Simulation summary

PbPd2Mn (space group Fm-3m) (ε_biax = +2.4% in the (001) plane, all other strains zero) was studied in DFT-LDA, where its net magnetic moment μ equals 1.1 μB per atom.
Within PBEsol+U, MnTaBa2O6 (space group Fm-3m) (remark: not the ground state) is found to have a net magnetic moment μ of 0.4 μB per atom.
Ga6PdCe (space group P4/mmm) was studied in r2SCAN meta-GGA, where its net magnetic moment μ equals 0.1 μB per atom. As measured, it has a saturation moment per atom of 0.1375 μB (layered tetragonal, single crystal, in a saturating field, 2 K, SQUID magnetization).
Within DFT (PBEsol), AgCu2Ni9 (space group C2/m) (remark: doubtful: it relaxed to a cell whose proportions differ from the given one's by over 8%) is found to have a net magnetic moment μ of 0.4 μB per atom.
Within r2SCAN meta-GGA, RhAg5 (space group P4/mmm) is found to have a net magnetic moment μ of 0.1 μB per atom.
Pd8MoCr (space group P4/m) was studied in WC (remark: not the ground state), where its net magnetic moment μ equals 0.3 μB per atom.
W3Co (space group Pm-3n) was studied in DFT (PBEsol), where its net magnetic moment μ equals 0.3 μB per atom.
VSTe (space group P3m1) was studied in r2SCAN meta-GGA, where its net magnetic moment μ equals 0.5 μB per atom.
Within r²SCAN+SOC, PtCo2Al (space group I-4m2) is found to have a net magnetic moment μ of 0.8 μB per atom.
Within HISS, ULi3O4 (space group I4/mmm) (under uniaxial strain of +2% in the [100] direction) is found to have a net magnetic moment μ of 0.1 μB per atom.
VHf2S2Se4 (space group P3m1) (using the Hf2ZrS2Se4 cell parameters) was studied in MS1, where its net magnetic moment μ equals 0.1 μB per atom.
Within r2SCAN meta-GGA, MgVO2 (space group C2/m) (+1% uniaxial strain along [100]) is found to have a net magnetic moment μ of 0.0 μB per atom.
RuLaBa2O6 (space group P-1) ((100) biaxial strain, ε = +0.5%) was studied in vdW-DF-C09 (remark: not the ground state), where its net magnetic moment μ equals 0.3 μB per atom.
Within r2SCAN meta-GGA, Pt3Rh6Mo2Cr (space group C2/m) is found to have a net magnetic moment μ of 0.3 μB per atom.
CoRuZrSc (space group F-43m) (using the ScZrRuIr cell parameters) was studied in r²SCAN+rVV10, where its net magnetic moment μ equals 0.1 μB per atom.
Within DFT (PBEsol), RuMnSrP2 (space group I-4m2) (remark: not the ground state) is found to have a net magnetic moment μ of 0.2 μB per atom.
Co2Ti2Dy (space group I4/mmm) (under uniaxial strain of +1.5% in the [100] direction) was studied in LDA+U, where its net magnetic moment μ equals 1.0 μB per atom.
rock-salt CrC ((110) biaxial strain, ε = +0.8%) was studied in DFT (PBEsol), where its net magnetic moment μ equals 0.4 μB per atom.
Within DFT (PBEsol), Cu3Au-type Pt3Mn (ε_biax = +1.6% in the (110) plane, all other strains zero) is found to have a net magnetic moment μ of 1.1 μB per atom. Measurements on Pt3Mn (Pm-3m) find a net moment of 1.01 μB/atom (give or take 0.08, on a bulk sample).
Within rev-vdW-DF2+U, CuMg2As2O8 (space group P-1) is found to have a net magnetic moment μ of 0.1 μB per atom.
Within HSE06 hybrid DFT, MnEuSbF (space group Pmmn) (external pressure of 1.5 GPa) is found to have a net magnetic moment μ of 0.0 μB per atom.
Ti2Ta3CN4 (space group P3m1) was studied in HSE06 hybrid DFT, where its net magnetic moment μ equals 0.1 μB per atom.
Within DFT (PBEsol), Ga2Co2LaB (space group P4/mmm) is found to have a net magnetic moment μ of 0.2 μB per atom.
EuPo (space group Fm-3m) was studied in r2SCAN meta-GGA, where its net magnetic moment μ equals 3.5 μB per atom.